{"formula": "1T-PtTe2", "xc": "rev-vdW-DF2", "lowest optical-branch frequency at the BZ center (negative for an imaginary mode) [cm^-1]": 107.1}
{"formula": "B4Sb3P", "sg": "P-43m", "xc": "HSE03", "theoretical Eg^dir [eV]": 1.255}
{"formula": "MgCd", "sg": "P3m1", "case": "(0001)-plane biaxial strain: +1.5%", "xc": "PBE", "remark": "doubtful", "strain energy [meV per atom]": 1.977}
{"formula": "SnO", "sg": "Fm-3m", "xc": "LDA", "remark": "doubtful: it includes the strain energy of another functional's geometry", "energy relative to the Cmce phase [meV per atom]": 337.0}
{"formula": "PbSiC2", "sg": "R3m", "case": "(0001)-plane biaxial strain: -3%", "xc": "PBE0@PBE", "theoretical electronic band gap [eV]": 1.6}
{"formula": "PtFe2O4", "sg": "Imma", "xc": "PBE+U", "length of lattice vector a [Å]": 6.041, "b lattice parameter [Å]": 6.321, "c-axis length [Å]": 8.828}
{"formula": "Pb3C2Ge", "sg": "Cm", "xc": "PET-OMat-S (machine-learned potential)", "lowest optical-branch frequency at the BZ center (negative for an imaginary mode) [cm^-1]": 27.66}
{"formula": "La2YAlO6", "sg": "Pm", "xc": "SevenNet-l3i5 (machine-learned potential)", "E_f [eV atom⁻¹]": -3.3}
{"formula": "Tl3Al3P3SbAs2", "sg": "P31m", "case": "external pressure of 8 GPa", "xc": "PBEsol", "volume change [%]": -9.852}
{"formula": "CdGeSb2Se5", "sg": "P3m1", "case": "+1% biaxial strain in the (0001) plane", "xc": "rev-vdW-DF2", "strain component in the direction normal to (0001) [%]": -1.087}
{"formula": "AlGaP2", "sg": "P-4m2", "case": "(001)-plane biaxial strain: -2%", "xc": "PBEsol", "electron effective mass m* [mₑ]": 0.35}
{"formula": "Ru2Co5Ni", "sg": "P4/mmm", "xc": "r2SCAN", "remark": "doubtful: it includes the strain energy of another functional's geometry", "E_f [eV atom⁻¹]": 0.2}
{"formula": "NaLaBi", "sg": "I4/mmm", "xc": "MACE-MPA-0 (machine-learned potential)", "Hill-averaged shear modulus GH [GPa]": 12.91, "Young's modulus (Voigt–Reuss–Hill average) [GPa]": 32.84, "elastic constant C11 [GPa]": 42.54, "elastic constant C12 [GPa]": 10.62, "elastic constant C13 [GPa]": 14.67, "elastic constant C33 [GPa]": 53.01}
{"formula": "B3 BeSe", "xc": "PBEsol", "remark": "without LO-TO splitting", "highest Γ-point phonon frequency [cm^-1]": 509, "experiment": "BeSe (F-43m): highest zone-centre phonon 501 cm⁻¹ (film, Raman scattering)"}
{"formula": "LaBiAl2O6", "sg": "P42/mcm", "xc": "PBEsol", "V/N [Å³ per atom]": 11}
{"formula": "La2ScYO6", "sg": "P4/mmm", "xc": "MACE-MPA-0 (machine-learned potential)", "lowest optical-branch frequency at the BZ center (negative for an imaginary mode) [cm^-1]": -238.6}